Calculated properties

DFT-HSE06 predicts that CaCu₂SiS₄ (space group I-42m) has an average volume per atom of 20.0 A^3/atom.
DFT-HSE06 gives LiAlSe2 (space group I-42d) an average volume per atom of 23.2 A^3/atom.
optB88-vdW gives Rb₂PbAs₂ (space group Ibam) an average volume per atom of 38.9 A^3/atom.
PET-MAD-S 1.6 (machine-learned potential) gives CaCN₂ (space group R-3m) an average volume per atom of 14.7 A^3/atom. Experimentally, it has a volume of 14.54 Å³/atom (diffraction).
DFT (LDA) gives In₄BiSb₃ (space group P-43m) an average volume per atom of 34.0 A^3/atom.
PET-OMat-S (machine-learned potential) gives Sc₂SbSe (space group R-3m) an average volume per atom of 23.0 A^3/atom.
PET-OMat-S (machine-learned potential) predicts that Cu3Pt (space group I4/mmm) has an average volume per atom of 12.9 A^3/atom.
MACE-MPA-0 (machine-learned potential) gives GeGa₂O₄ (space group Ama2) (-1% isotropic strain within the (010) plane) an average volume per atom of 15.3 A^3/atom.
PET-OMAD-S (machine-learned potential) predicts that HgO (space group I4/m) (remark: doubtful: it relaxed to a cell whose proportions differ from the given one's by over 8%) has an average volume per atom of 19.8 A^3/atom. Experiment gives HgO (Imm2) a volume of 16.13 Å³/atom (diffraction).
DFT-HSE06 gives Ga₃AlN₃As (space group Cm) an average volume per atom of 13.5 A^3/atom.
PET-OMAD-S (machine-learned potential) predicts that ZnTe has an average volume per atom of 28.0 A^3/atom. In the lab, ZnTe (F-43m) shows a volume of 28.22 Å³/atom (diffraction).
DFT-r2SCAN predicts that Zr₂Si (space group I4/mcm) has an average volume per atom of 19.4 A^3/atom. When it is measured, the volume is 19.29 Å³/atom (diffraction).
DFT-PBEsol predicts that InAl3P2As2 (space group R3m) (at 6 GPa) has an average volume per atom of 21.3 A^3/atom.
r²SCAN+D3(BJ) gives CdI2-type VI2 (space group P-3m1) (+1.5% uniaxial strain along [1-100]) an average volume per atom of 32.5 A^3/atom.
DFT-r2SCAN gives MgSO₄ (space group I-4) (under uniaxial strain of +0.5% in the [001] direction) an average volume per atom of 17.0 A^3/atom. As measured, unstrained MgSO4 (Pnma) has a volume of 11.35 Å³/atom (diffraction).
DFT-HSE06 predicts that Sn₂Pb₂SSe₃ (space group R3m) has an average volume per atom of 27.8 A^3/atom.